[r²SCAN] LaCu2Al3 (P6/mmm, hexagonal), point defect Co_Cu, 1 out of 18: lattice constant a = 5.447 Å, lattice constant c = 4.100 Å, mean distance from the doped site to its 6 nearest neighbours = 2.518 Å, change in volume per atom = -0.304 %
[r²SCAN] AgGaO2 (Pna21): lattice constant a = 5.516 Å, lattice constant b = 7.161 Å, lattice constant c = 5.517 Å, density = 6.387 g/cm³, mean distance to the nearest neighbour = 1.958 Å, shortest distance between two atoms = 1.836 Å; vs observed: a = 5.562, b = 7.147, c = 5.469 Å (synchrotron powder XRD, on the paper's own axes)
[PBEsol] MnFePtNi (Imm2), Cu substituting for Ni, 1 in 8: lattice constant a = 3.618 Å, lattice constant b = 3.668 Å, lattice constant c = 7.305 Å, mean distance from the doped site to its 12 nearest neighbours = 2.599 Å, change in volume per atom = 0.366 %
[r²SCAN] A15 Nb3Sn (Pm-3n, cubic), point defect Na_Sn, 12.5% Na doping: lattice constant a = 5.307 Å, mean distance from the doped site to its 12 nearest neighbours = 3.013 Å, change in volume per atom = 0.177 %
[r²SCAN] La6AsP2Te3 (P-1), S substituting for P, 1 in 8: lattice constant a = 4.393 Å, lattice constant b = 9.014 Å, lattice constant c = 10.03 Å, mean distance from the doped site to its 6 nearest neighbours = 3.013 Å, change in volume per atom = -0.278 %
[HSE06] Pb6S2Se3Te (P-3m1): lattice constant a = 4.355 Å, lattice constant c = 21.35 Å
[PBEsol] double perovskite Ba2NiMoO6: lattice constant a = 7.979 Å, density = 6.867 g/cm³, mean distance to the nearest neighbour = 2.119 Å, mean distance from Ba to its 12 nearest neighbours = 2.822 Å; vs observed: a = 8.049 Å (diffraction)
[r²SCAN] Fr2LaAgBr6 (Fm-3m, cubic), point defect Se_Br, 1 out of 18: lattice constant a = 11.50 Å, mean distance from the doped site to its 2 nearest neighbours = 2.693 Å, change in volume per atom = -1.216 %
[r²SCAN] Zn3Ga2Si3N8 (Cmm2): lattice constant a = 6.190 Å, lattice constant b = 6.208 Å, lattice constant c = 8.931 Å
[r²SCAN] Pt7Ni5 (P2/m): lattice constant a = 5.386 Å, lattice constant b = 3.786 Å, lattice constant c = 8.444 Å
[r²SCAN] Pb5S4Se (I4/m): lattice constant a = 9.504 Å, lattice constant c = 6.036 Å
[r²SCAN] La2SbSe (R-3m, rhombohedral): lattice constant a = 4.497 Å, lattice constant c = 21.82 Å, density = 6.239 g/cm³, mean distance to the nearest neighbour = 3.151 Å, shortest distance between two atoms = 3.131 Å
[r²SCAN] MgCdZn2O4 (I-4, tetragonal): lattice constant a = 4.691 Å, lattice constant c = 9.297 Å
[r2SCAN+D3(BJ)] Ta3Te2 (I4/mmm, tetragonal): lattice constant a = 3.475 Å, lattice constant c = 18.41 Å, density = 11.92 g/cm³, mean distance to the nearest neighbour = 2.878 Å, mean distance from Te to its 5 nearest neighbours = 2.916 Å
[r2SCAN+D3(BJ)] Nb2W2S5Se3 (Pm, monoclinic), point defect P_Se (site 1 of 3), 1 out of 6: lattice constant a = 5.714 Å, lattice constant b = 3.298 Å, lattice constant c = 12.41 Å, mean distance from the doped site to its 3 nearest neighbours = 2.437 Å, change in volume per atom = -0.876 %
[r²SCAN] D0c Pt3Al, point defect Au_Pt (site 1 of 2), 1 out of 24: lattice constant a = 5.484 Å, lattice constant c = 7.886 Å, mean distance from the doped site to its 12 nearest neighbours = 2.794 Å, change in volume per atom = 0.497 %